Computed values

| Compound | Space group | Case | Theory | Remark | Result | measured |
|---|---|---|---|---|---|---|
| CuO | P42/mmc | - | PBEsol | - | lattice constant a 2.891 angstrom; lattice parameter c 5.103 angstrom; density ρ 6.196 g/cm³; average nearest-neighbor distance ⟨dNN⟩ 1.928 angstrom; minimum interatomic distance 1.928 angstrom | CuO (tenorite, C2/c): density 6.509 g/cm³ (X-ray) |
| Ti2Mo3 (100) surface | C2/m, #12 | 19.0 Å thick film | PBEsol | - | electron work function 3.50 eV | - |
| Li3Ag3Cl5Br | P3m1, #156 | neutral vacant silver site (VAg) (site 2 of 3), 36-site supercell | PBEsol | - | avg. 1NN radial relaxation around the defect (+ outward, − inward) 0.030 angstrom; largest host-atom relaxation distance 0.282 angstrom | - |
| ordered Sb2Se0.5Te2.5 | C2/m, #12 | - | rev-vdW-DF2 | - | lattice constant a 20.27 angstrom; cell length b 4.272 angstrom; lattice parameter c 7.392 angstrom; lattice angle β of the conventional cell 96.95 deg | - |
| NbCo2Al | P4/mmm, #123 | - | PBE | - | electronic density of states near the Fermi level (within about 0.4 eV) 0.786 states/eV per atom | - |
| MgHgSi2O6 | R3 | - | WC | - | ΔHf -2.30 eV atom⁻¹ | - |
| face-centered cubic Au | - | - | PBE | - | bulk modulus B 141 GPa | bulk modulus 167 GPa (fcc, commercial purity) |
| NbSnS4 | - | 2D slab | PBEsol | - | electronic density of states near the Fermi level (within about 0.4 eV) 0.342 states/eV per atom; average in-plane Young's modulus Y2D 65.54 N/m | - |
| BiIn2SbTe6 | Cm, #8 | lead dopant on an indium site (PbIn) (site 2 of 2), sublattice concentration 1/6 | PBE+D3(BJ) | - | lattice constant a 7.468 angstrom; cell length b 4.313 angstrom; lattice parameter c 19.70 angstrom; average of the 6 shortest interatomic distances from the doping site 3.149 angstrom; volume change per atom 0.334 % | - |
| 6H-SiC | P63mc | Al substituting for Si (site 2 of 3), 1 in 24 | SevenNet-0 (machine-learned potential) | - | substitution energy E_sub 0.82 eV | - |
| hexagonal GeO2 | - | neutral vacant oxygen site (VO), in the germanium-rich limit, using a cell of 27 atoms | PBEsol+D3(BJ) | doubtful: it includes the strain energy of another functional's geometry | energy of formation 0.71 eV | - |
| Ta2VN3 (10-11) surface | P-62m, #189 | 9.6 Å thick film | r²SCAN | - | electron work function 3.80 eV | - |
| HfSiO4 (010) surface | Cmmm, #65 | 13.1 Å thick film | PBEsol | - | ionization potential 7.19 eV | - |
| Mg3Zn2CdTe6 | P31m, #157 | - | PBEsol | - | ΔHf -0.59 eV atom⁻¹ | - |
| BaAg2SnSe4 (010) surface | I222, #23 | 11.6 Å thick film | PBEsol | - | electron affinity 4.30 eV | - |
| Mg2CdZnTeSO2 | Pm | - | HSE03 | - | theoretical band gap 0.46 eV | - |
| ordered Hg0.5Zn0.5Se0.5Te0.5 (11-20) surface | R3m, #160 | 4.3 Å thick film | HSEsol | - | theoretical minimum vertical band gap 2.378 eV | - |
| NbNiAl2 | I-4m2 | (100) surface, 5.7 Å film | PBE | - | electron work function 4.38 eV | - |
| Ga2AlAs2Sb | P3m1, #156 | neutral aluminum on the arsenic site (AlAs) (next to 4 Ga), 24-atom cell, μi = μi(pure element) | LDA | doubtful | energy of formation 1.84 eV | - |
| AgAlS2 (11-20) surface | P3m1, #156 | 5.2 Å thick film | PBE | - | ionization potential 5.53 eV | - |
| D011 NiAl3 (010) surface | - | 11.0 Å thick film | r²SCAN | doubtful: it includes the strain energy of another functional's geometry | surface energy 1.66 J/m2 | - |
| α-MoO3 | - | - | vdW-DF-cx | - | hole eff. mass (directional harmonic avg.) 1.637 m_e | - |
| MoSTe | R3m | sheet, 2 layers | HSE06 | - | theoretical band gap 0.25 eV | - |
| ordered BiSBr0.25Cl0.75 | Pm, #6 | - | LAK | - | hole eff. mass (directional harmonic avg.) 0.764 m_e | - |
| Hf2ZrCN2 | P-3m1 | neutral Zr vacancy, 24-atom cell, from the pure elements | PBE | - | energy of formation 2.92 eV | - |
| Sn2ZnO3 | C2/m, #12 | - | r²SCAN | - | ΔHf -1.37 eV atom⁻¹ | - |
| MnPd4Zn (010) surface | P21/m, #11 | 6.2 Å thick film | PBE | not the ground state | average nearest-neighbor distance ⟨dNN⟩ 2.582 angstrom; height difference between the highest and lowest nuclei in the film 4.210 angstrom; minimum interatomic distance 2.527 angstrom | - |
| InGaN2 | P3m1 | (11-20) surface, 10.0 Å film | LDA | - | electron affinity 4.88 eV | - |
| NaBiS2 | Fdd2 | - | HSE06@PBE | - | theoretical minimum vertical band gap 1.287 eV | NaBiS2 (alloy, Fm-3m): band gap 1.4 eV (nanostructure, optical absorption) |
| SnC (10-10) surface | P63mc, #186 | slab thickness 12.3 Å, H-passivated | vdW-DF-C09 | - | theoretical band gap 1.77 eV | - |
| strontiofluorite (SrF2) | - | (111) surface, 13.3 Å thick film | PBEsol+D3(BJ) | - | electron affinity 0.58 eV | - |
| Zr3GeO8 | I-42m, #121 | tantalum dopant on a zirconium site (TaZr) (4-fold site), sublattice concentration 1/6 | PBE | - | total magnetic moment per cell 1 μB; largest on-site spin moment 0.555 μB | - |